Crystal; Symmetry; Functional; Result; measured
Ir2 La3 Zn1; Pnma, orthorhombic; r2SCAN; magnetic moment 0.00 μ_B/atom; -
Ag4 As1 Cd2 In7 Li6 S20; I4̄, tetragonal; r2SCAN+rVV10; enthalpy of formation -0.80 eV/atom; -
Cl10 Hf1 Mo3; C2/m, monoclinic; HSE06; calculated lowest direct bandgap 3.93 eV; -
KSi; P-43n; HSE06; cell volume per atom 31.4 Å^3/atom; volume 31.40 Å³/atom (293 K, diffraction)
CuScSi2O6; C2/c; HSE06; "calculated lowest direct bandgap 3.72 eV; mass density 3.81 g/cm^3; formation energy ΔEcp relative to the most competing phases 67 meV/atom"; -
Ca15 Ge7 O32 Si2; P1, triclinic; r2SCAN; bulk modulus B0 89 GPa; -
neodymium iridate; R3̄, rhombohedral; r2SCAN; "mass density 9.56 g/cm^3; formation energy ΔEcp relative to the most competing phases 77 meV/atom"; -
CaPbS2; P4/mmm; r2SCAN+rVV10; enthalpy of formation -1.56 eV/atom; -